Pd3AuAl4 (space group R3) | r²SCAN | shear modulus 71.0 GPa | Young's modulus 186 GPa | Poisson ratio 0.31 | density 8.76 g/cm³ | hydrostatic bulk modulus 161 GPa | universal anisotropy index 0.05
CaBiCuS3 (space group P21/m) | r²SCAN | shear modulus 25.5 GPa | Young's modulus 66.8 GPa | Poisson ratio 0.31 | density 5.07 g/cm³ | hydrostatic bulk modulus 58.0 GPa | universal anisotropy index 0.89
BaGa2Te2S2 (space group Cccm) | r2SCAN+rVV10 | shear modulus 16.4 GPa | Young's modulus 41.7 GPa | Poisson ratio 0.27 | density 4.58 g/cm³ | hydrostatic bulk modulus 29.3 GPa | universal anisotropy index 1.0
Ti3VZn4 (space group Pmmm) | r²SCAN | shear modulus 66.6 GPa | Young's modulus 167 GPa | Poisson ratio 0.26 | density 6.31 g/cm³ | hydrostatic bulk modulus 114 GPa | universal anisotropy index 1.4
Nb4Cr2Si5 (space group Ibam) | r²SCAN | shear modulus 118 GPa | Young's modulus 288 GPa | Poisson ratio 0.22 | density 6.42 g/cm³ | hydrostatic bulk modulus 172 GPa | universal anisotropy index 0.08 [expt.: density = 6.41 g/cm³ (Si5V6 type, X-ray density, X-ray diffraction)]
Ti4AgGa5 (space group P4/mmm) | r²SCAN | shear modulus 60.2 GPa | Young's modulus 155 GPa | Poisson ratio 0.29 | density 6.88 g/cm³ | hydrostatic bulk modulus 121 GPa | universal anisotropy index 0.35
Sr2Ag (space group C2/m) | r²SCAN | shear modulus 9.8 GPa | Young's modulus 25.0 GPa | Poisson ratio 0.28 | density 3.93 g/cm³ | hydrostatic bulk modulus 18.5 GPa | universal anisotropy index 0.55
CaLaAgAu (space group F-43m) | r²SCAN | shear modulus 21.3 GPa | Young's modulus 57.0 GPa | Poisson ratio 0.34 | density 7.83 g/cm³ | hydrostatic bulk modulus 59.0 GPa | universal anisotropy index 0.03
SrMg2Al9 (space group R-3m) | r²SCAN | shear modulus 23.3 GPa | Young's modulus 62.3 GPa | Poisson ratio 0.34 | density 2.69 g/cm³ | hydrostatic bulk modulus 64.7 GPa | universal anisotropy index 0.57
full-Heusler Sr2AuBi | r2SCAN+rVV10 | shear modulus 23.5 GPa | Young's modulus 59.2 GPa | Poisson ratio 0.26 | density 7.80 g/cm³ | hydrostatic bulk modulus 40.8 GPa | universal anisotropy index 0.46
CrRh4CuAl2 (space group P4/mmm) | r²SCAN | shear modulus 96.4 GPa | Young's modulus 251 GPa | Poisson ratio 0.30 | density 9.16 g/cm³ | hydrostatic bulk modulus 212 GPa | universal anisotropy index 0.76
ordered Ba0.5Sr0.5PdIn2 (space group Amm2) | r²SCAN | shear modulus 23.0 GPa | Young's modulus 59.2 GPa | Poisson ratio 0.29 | density 7.16 g/cm³ | hydrostatic bulk modulus 41.5 GPa | universal anisotropy index 1.2
VRh5Zn4 (space group P4/mmm) | r²SCAN | shear modulus 70.4 GPa | Young's modulus 189 GPa | Poisson ratio 0.35 | density 10.3 g/cm³ | hydrostatic bulk modulus 204 GPa | universal anisotropy index 1.7
GaTe (space group R3m) | r2SCAN+rVV10 | shear modulus 17.3 GPa | Young's modulus 42.4 GPa | Poisson ratio 0.23 | density 5.40 g/cm³ | hydrostatic bulk modulus 22.3 GPa | universal anisotropy index 2.3 [expt.: GaTe (C2/m): bulk modulus = 30 GPa (lattice constants under pressure); GaTe (monoclinic, C2/m): density = 5.44 g/cm³]
Ca7HfN6 (space group Ibam) | r²SCAN | shear modulus 44.1 GPa | Young's modulus 113 GPa | Poisson ratio 0.28 | density 3.75 g/cm³ | hydrostatic bulk modulus 83.2 GPa | universal anisotropy index 0.44
Ba8In (space group I4/mmm) | r²SCAN | shear modulus 6.1 GPa | Young's modulus 15.0 GPa | Poisson ratio 0.23 | density 3.79 g/cm³ | hydrostatic bulk modulus 9.2 GPa | universal anisotropy index 2.2